{"compound": "beta-Ti", "method": "DFT (LDA)", "density ρ [g/cm³]": 5.021, "average nearest-neighbor distance ⟨dNN⟩ [Å]": 2.740, "unit-cell parameter a [Å]": 3.164, "average Ti-site bond length (8 nearest neighbors) [Å]": 2.740, "observed": "density = 4.4 g/cm³ (β, bcc, high-temperature phase), a = 3.306 Å (β, X-ray diffraction)"}
{"compound": "SbAs", "space_group": "P2/m", "method": "DFT-PBEsol", "density ρ [g/cm³]": 6.322, "average nearest-neighbor distance ⟨dNN⟩ [Å]": 2.636, "observed": "SbAs (allemontite, R-3m): density = 6 g/cm³"}
{"compound": "CoRuAl2", "space_group": "P4/mmm", "method": "DFT-PBEsol", "density ρ [g/cm³]": 7.227, "average nearest-neighbor distance ⟨dNN⟩ [Å]": 2.505, "unit-cell parameter a [Å]": 2.913, "c [Å]": 5.794, "average Ru-site bond length (14 nearest neighbors) [Å]": 2.700}
{"compound": "ZrSiGe2", "space_group": "P3m1", "method": "DFT-PBEsol", "density ρ [g/cm³]": 4.426, "average nearest-neighbor distance ⟨dNN⟩ [Å]": 2.465, "unit-cell parameter a [Å]": 4.031, "c [Å]": 14.10, "average Zr-site bond length (4 nearest neighbors) [Å]": 2.628}
{"compound": "TiTaO4", "space_group": "Pnc2", "method": "DFT-PBEsol", "density ρ [g/cm³]": 7.373, "average nearest-neighbor distance ⟨dNN⟩ [Å]": 1.956, "unit-cell parameter a [Å]": 5.042, "b-axis lattice constant [Å]": 4.652, "c [Å]": 5.622, "average Ti-site bond length (6 nearest neighbors) [Å]": 2.022}
{"compound": "Zr4MgGeC2", "space_group": "P-6m2", "method": "DFT-PBE", "density ρ [g/cm³]": 5.663, "average nearest-neighbor distance ⟨dNN⟩ [Å]": 2.500, "unit-cell parameter a [Å]": 3.330, "c [Å]": 14.83, "average Mg-site bond length (12 nearest neighbors) [Å]": 3.329}
{"compound": "SnPtS4", "space_group": "P2/m", "method": "rev-vdW-DF2", "density ρ [g/cm³]": 5.920, "average nearest-neighbor distance ⟨dNN⟩ [Å]": 2.439, "unit-cell parameter a [Å]": 5.424, "b-axis lattice constant [Å]": 3.642, "c [Å]": 6.278, "cell angle beta (conventional cell) [°]": 90.84}
{"compound": "TaVSe5", "space_group": "I4mm", "method": "DFT-PBEsol", "density ρ [g/cm³]": 4.099, "average nearest-neighbor distance ⟨dNN⟩ [Å]": 2.336, "unit-cell parameter a [Å]": 6.585, "c [Å]": 11.71, "average V-site bond length (5 nearest neighbors) [Å]": 2.341}
{"compound": "KTiOS", "space_group": "Pmm2", "method": "DFT-PBE", "density ρ [g/cm³]": 2.509, "average nearest-neighbor distance ⟨dNN⟩ [Å]": 2.235, "unit-cell parameter a [Å]": 3.499, "b-axis lattice constant [Å]": 4.009, "c [Å]": 6.369, "average S-site bond length (2 nearest neighbors) [Å]": 2.360}
{"compound": "CuAl", "space_group": "R-3m", "method": "DFT-PBEsol", "density ρ [g/cm³]": 5.611, "average nearest-neighbor distance ⟨dNN⟩ [Å]": 2.585, "unit-cell parameter a [Å]": 2.755, "c [Å]": 12.23, "average Al-site bond length (6 nearest neighbors) [Å]": 2.585, "observed": "CuAl (η, C2/m): density = 5.31 g/cm³"}
{"compound": "In4Ga3As7", "space_group": "R3m", "system": "R3m order with 43% unlike pairs", "method": "DFT-PBE", "density ρ [g/cm³]": 5.211, "average nearest-neighbor distance ⟨dNN⟩ [Å]": 2.559, "unit-cell parameter a [Å]": 4.249, "c [Å]": 72.94}
{"compound": "PbFCl", "space_group": "F-43m", "method": "DFT (LDA)", "density ρ [g/cm³]": 6.607, "average nearest-neighbor distance ⟨dNN⟩ [Å]": 2.774, "unit-cell parameter a [Å]": 6.407, "average Pb-site bond length (8 nearest neighbors) [Å]": 2.774, "observed": "PbFCl (tetragonal, P4/nmm): density = 7.05 g/cm³ (298 K)"}
{"compound": "AlBSb2", "space_group": "R3m", "method": "DFT-PBEsol", "density ρ [g/cm³]": 4.981, "average nearest-neighbor distance ⟨dNN⟩ [Å]": 2.386, "unit-cell parameter a [Å]": 4.001, "c [Å]": 20.30, "average Al-site bond length (4 nearest neighbors) [Å]": 2.593}
{"compound": "FePd", "space_group": "Pm-3m", "method": "DFT-PBEsol", "remark": "not the ground state", "density ρ [g/cm³]": 9.971, "average nearest-neighbor distance ⟨dNN⟩ [Å]": 2.599, "unit-cell parameter a [Å]": 3.001, "minimum Pd–neighbor distance d_min [Å]": 2.599}
{"compound": "NbTa5C6", "space_group": "P-3m1", "method": "DFT-PBE", "density ρ [g/cm³]": 13.20, "average nearest-neighbor distance ⟨dNN⟩ [Å]": 2.234, "unit-cell parameter a [Å]": 3.164, "c [Å]": 15.53, "average Nb-site bond length (6 nearest neighbors) [Å]": 2.252}
{"compound": "Ca2AlTaO6", "space_group": "P4/mmm", "method": "DFT-PBEsol", "density ρ [g/cm³]": 5.525, "average nearest-neighbor distance ⟨dNN⟩ [Å]": 2.034, "unit-cell parameter a [Å]": 3.873, "c [Å]": 7.696, "average Ca-site bond length (12 nearest neighbors) [Å]": 2.746}
{"compound": "ordered SnS0.5Se1.5", "space_group": "P3m1", "method": "PBE+D3(BJ)", "density ρ [g/cm³]": 5.937, "average nearest-neighbor distance ⟨dNN⟩ [Å]": 2.752, "unit-cell parameter a [Å]": 3.771, "c [Å]": 11.50, "average Sn-site bond length (6 nearest neighbors) [Å]": 2.767}
{"compound": "B2 VFe", "method": "DFT-PBEsol", "density ρ [g/cm³]": 7.754, "average nearest-neighbor distance ⟨dNN⟩ [Å]": 2.458, "unit-cell parameter a [Å]": 2.838, "average V-site bond length (8 nearest neighbors) [Å]": 2.458, "observed": "a = 2.91 Å (diffraction)"}
{"compound": "Rb2NaSbI6", "space_group": "P4/mmm", "method": "DFT-PBEsol", "density ρ [g/cm³]": 3.999, "average nearest-neighbor distance ⟨dNN⟩ [Å]": 3.138, "unit-cell parameter a [Å]": 6.005, "c [Å]": 12.40, "average Na-site bond length (6 nearest neighbors) [Å]": 3.086}
{"compound": "TaTiN2", "space_group": "P-6", "method": "DFT-PBEsol", "density ρ [g/cm³]": 9.963, "average nearest-neighbor distance ⟨dNN⟩ [Å]": 2.053, "unit-cell parameter a [Å]": 5.112, "c [Å]": 5.674, "average Ti-site bond length (6 nearest neighbors) [Å]": 2.112}
{"compound": "LuYCo4", "space_group": "F-43m", "system": "magnetic moments reversed on every other (001) plane", "method": "DFT-PBE", "density ρ [g/cm³]": 9.459, "average nearest-neighbor distance ⟨dNN⟩ [Å]": 2.633}
{"compound": "AlGaO3", "space_group": "R3c", "method": "DFT-PBEsol", "density ρ [g/cm³]": 5.273, "average nearest-neighbor distance ⟨dNN⟩ [Å]": 1.885, "unit-cell parameter a [Å]": 4.890, "c [Å]": 13.20, "average Al-site bond length (6 nearest neighbors) [Å]": 1.923}
{"compound": "ordered Nb0.25Ta0.75Co2", "space_group": "P3m1", "method": "DFT (LDA)", "density ρ [g/cm³]": 12.86, "average nearest-neighbor distance ⟨dNN⟩ [Å]": 2.453, "unit-cell parameter a [Å]": 4.661, "c [Å]": 7.601, "average Nb-site bond length (16 nearest neighbors) [Å]": 2.762}
{"compound": "Co4InAlB4", "space_group": "Cmmm", "method": "DFT-r2SCAN", "density ρ [g/cm³]": 7.306, "average nearest-neighbor distance ⟨dNN⟩ [Å]": 2.001, "unit-cell parameter a [Å]": 2.979, "b-axis lattice constant [Å]": 11.30, "c [Å]": 5.681, "average Co-site bond length (6 nearest neighbors) [Å]": 2.122}
{"compound": "La2TiNbO7", "space_group": "Ama2", "method": "DFT (LDA)", "density ρ [g/cm³]": 6.237, "average nearest-neighbor distance ⟨dNN⟩ [Å]": 2.028, "unit-cell parameter a [Å]": 7.420, "b-axis lattice constant [Å]": 7.276, "c [Å]": 10.46, "average Ti-site bond length (7 nearest neighbors) [Å]": 2.217}
{"compound": "CuPbBi2", "space_group": "P4/mmm", "method": "DFT-PBEsol", "density ρ [g/cm³]": 11.25, "average nearest-neighbor distance ⟨dNN⟩ [Å]": 3.059, "unit-cell parameter a [Å]": 3.342, "c [Å]": 9.102, "average Cu-site bond length (14 nearest neighbors) [Å]": 3.299}
{"compound": "MgHgTe10", "space_group": "C2/m", "method": "PBE+D3(BJ)", "density ρ [g/cm³]": 6.587, "average nearest-neighbor distance ⟨dNN⟩ [Å]": 2.838, "unit-cell parameter a [Å]": 10.94, "b-axis lattice constant [Å]": 7.988, "c [Å]": 9.003, "cell angle beta (conventional cell) [°]": 105.9}
{"compound": "NiVO3", "space_group": "Cmcm", "method": "DFT-r2SCAN", "density ρ [g/cm³]": 3.851, "average nearest-neighbor distance ⟨dNN⟩ [Å]": 1.822, "unit-cell parameter a [Å]": 5.329, "b-axis lattice constant [Å]": 9.685, "c [Å]": 5.268, "average Ni-site bond length (5 nearest neighbors) [Å]": 1.991}
{"compound": "Ba2ZrRuO6", "space_group": "Fm-3m", "system": "-3% biaxial strain in the (001) plane", "method": "DFT-PBE", "density ρ [g/cm³]": 6.913, "average nearest-neighbor distance ⟨dNN⟩ [Å]": 2.164, "d_min(Ru–first shell) [Å]": 1.963, "largest Ru–ligand distance in the first coordination shell [Å]": 2.055, "lattice strain Δd/d0 of the (001) planes [%]": 1.906}
{"compound": "rock-salt HfN", "method": "DFT (LDA)", "density ρ [g/cm³]": 14.37, "average nearest-neighbor distance ⟨dNN⟩ [Å]": 2.232, "unit-cell parameter a [Å]": 4.464, "average Hf-site bond length (6 nearest neighbors) [Å]": 2.232, "observed": "density = 13.9 g/cm³ (cubic), a = 4.526 Å (cubic)"}
{"compound": "RbKLa2S4", "space_group": "C2/m", "method": "DFT-PBE", "density ρ [g/cm³]": 3.628, "average nearest-neighbor distance ⟨dNN⟩ [Å]": 3.018, "unit-cell parameter a [Å]": 15.26, "b-axis lattice constant [Å]": 4.314, "c [Å]": 7.475, "cell angle beta (conventional cell) [°]": 99.34}
{"compound": "Ga4SeS3", "space_group": "Pm", "method": "DFT-PBEsol", "density ρ [g/cm³]": 4.139, "average nearest-neighbor distance ⟨dNN⟩ [Å]": 2.338, "unit-cell parameter a [Å]": 5.307, "b-axis lattice constant [Å]": 3.675, "c [Å]": 9.342, "cell angle beta (conventional cell) [°]": 90.77}